At the PBEsol level, monoclinic Al2 Ga1 N4 Y1 (Pm) shows a volume of 12 Å³ per atom. At the LDA level, monoclinic F1 Ta1 V1 (Cm) ((001)-plane biaxial strain: +1%) shows an electronic DOS in a window of about ±0.2 eV centered on the Fermi energy of 0.568 states/eV per atom, an average Fermi velocity of 3.515 10⁵ m/s, a strain energy of 2.094 meV per atom and an average in-plane stress (σ_xx + σ_yy)/2 (tensile > 0) of 2.594 GPa. At the PET-MAD-S 1.6 (machine-learned potential) level, tetragonal Mo2 W5 (I4/mmm) ((001)-plane biaxial strain: +1.2%) shows a volume of 16 Å³ per atom. At the PBEsol level, trigonal Ga1 N3 Sc2 (P3m1) shows a calculated minimum direct band gap of 2.405 eV. According to MACE-MPA-0 (machine-learned potential), tetragonal Co1 P2 Zr1 (P4/nmm) (uniaxial [001] strain of +2%) (remark: without LO-TO splitting) has a maximum zone-center phonon frequency (no LO-TO splitting) of 360 cm⁻¹. At the PBE+U level, orthorhombic Fe1 O4 Rb1 Ti1 (Imm2) shows a formation energy from the elements of -2.6 eV per atom. At the PBEsol level, monoclinic Ge1 N4 Sn2 (P2_1/m) shows a volume of 15 Å³ per atom. At the PBEsol level, tetragonal Ag1 Fe2 In1 Te4 (I-42m) shows a formation energy from the elements of 0.0 eV per atom. At the PBE level, hexagonal N3 Nb1 Ta2 (P-6) ((10-10)-plane biaxial strain: -2.25%) shows a volume of 11 Å³ per atom. Experiment gives unstrained CdS (wurtzite, P63mc) an electron mass of 0.205 m_e (single crystal, exciton magneto-absorption). According to r2SCAN, wurtzite cadmium sulfide (P6_3mc) (+2.25% [11-20]/[0001] shear strain) has an average electron effective mass of 0.16 m_e. In the lab, unstrained TaNO (P21/c) shows a band gap of 2.5 eV (approximate value). At the PBE level, β-TaNO (P21/c) (-0.75% uniaxial strain along [100]) shows a calculated energy gap of 1.9 eV. At the r2SCAN level, triclinic As3 Co1 O9 Rb1 (P1) shows a largest atomic spin magnetic moment of 2.720 Bohr magnetons. At the RPBE level, TiSiO4 (F-43m) shows a formation energy from the elements of -2.7 eV per atom. At the PBEsol level, rhombohedral C2 Ta1 V1 (R-3m) shows a volume of 10 Å³ per atom. At the PBEsol level, MnP-type iron monophosphide (Pnma) ((010)-plane biaxial strain: +1%) (remark: doubtful) shows an electronic DOS in a window of about ±0.2 eV centered on the Fermi energy of 0.223 states/eV per atom. At the PET-OMat-S (machine-learned potential) level, monoclinic Bi1 P6 (C2/m) shows a volume of 20 Å³ per atom. According to HSE06@PBE, tetragonal Cl5 Rb3 Zn1 (I4/mcm) has a calculated energy gap of 5.7 eV. At the GLLB-SC level, orthorhombic S1 Se2 Zn3 (Cmc2_1) ((100)-plane biaxial strain: -1.5%) shows an orientationally averaged effective hole mass (harmonic average) of 0.429 m_e. At the PBEsol level, BaSr4 (R-3m) shows an electronic DOS in a window of about ±0.2 eV centered on the Fermi energy of 1.304 states/eV per atom. According to PBE+D3(BJ), 2H-tungsten diselenide ((0001)-plane biaxial strain: -1.5%) has a lowest optical-branch frequency at the BZ center (negative for an imaginary mode) of 28.01 cm⁻¹. According to PBE, trigonal Mo1 Se1 Te1 (P3m1) ((0001)-plane biaxial strain: +1.5%) has a calculated minimum direct band gap of 0.551 eV. Experiment gives unstrained BaB6 (CaB6 type, Pm-3m) a = 4.29 Å. Experiment gives unstrained BaB6 (Pm-3m) a density of 4.25 g/cm³ (X-ray density). According to PBEsol, cubic barium hexaboride (Pm-3m) ((111)-plane biaxial strain: +3%) has an a of 4.312 Å, a D_calc of 4.192 g/cm3, an average nearest-neighbour interatomic distance of 1.962 Å, a d_min(B–first shell) of 1.775 Å, a maximum first-shell bond length around boron of 1.806 Å and a (111) out-of-plane strain of -1.421 %. According to PBE, ScAl3N4 (Pm-3m) has a calculated energy gap of 2.1 eV. According to PBEsol, BaSeO4 (F-43m) has a C11 of 57.89 GPa, a C12 of 38.64 GPa and a C44 of -4.18 GPa. At the PBEsol level, orthorhombic potassium monofluorophosphate (Pnma) (uniaxial [100] strain of -1.2%) shows an average electron effective mass of 0.52 m_e. According to r2SCAN, monoclinic B4 Fe3 Mn1 (Pm) (remark: doubtful: it includes the strain energy of another functional's geometry) has a formation energy from the elements of -0.3 eV per atom. At the PBEsol level, orthorhombic Nb1 O4 V1 (Cmmm) ((010)-plane biaxial strain: +2%) shows a magnetic moment per atom of 0.3 μB/atom. At the PBE level, Pb4S2SeTe (Cmmm) shows a volume of 30 Å³ per atom. Measurements on BAs (F-43m) find a smallest direct gap of 4.12 eV (zinc blende, 300 K, spectroscopic ellipsometry). At the HSEsol level, zinc blende boron arsenide shows a calculated minimum direct band gap of 4.104 eV. As measured, TiO2 (P42/mnm) has a band gap of 3.0 eV (rutile, bulk). At the HSEsol level, rutile titanium dioxide (P4_2/mnm) shows a calculated energy gap of 3.3 eV. According to PBEsol, double perovskite Na2LiAlH6 (under uniaxial strain of +2% in the [110] direction, other dimensions fixed) has a lowest optical-branch frequency at the BZ center (negative for an imaginary mode) of -299.8 cm⁻¹, an ε_∞ (isotropic average) of 3.755 and a long-wavelength index of refraction (isotropic average) of 1.938. At the PBEsol level, tetragonal Ge5 Pb2 Si3 (I-4m2) shows a D_calc of 5.749 g/cm3, an average nearest-neighbour interatomic distance of 2.485 Å, an a of 4.101 Å, a lattice constant c of 29.60 Å and a ⟨d⟩ from the Pb site to its 4 NNs of 2.672 Å.